Computed values

With LDA, we obtain for thortveitite-type dimanganese diphosphate a volume of 11 Å³ per atom. In the lab, it shows a volume of 11.45 Å³/atom (diffraction).
Calculations on orthorhombic neodymium gallium oxide with r²SCAN yield a volume of 12 Å³ per atom. When it is measured, the volume is 11.44 Å³/atom (diffraction).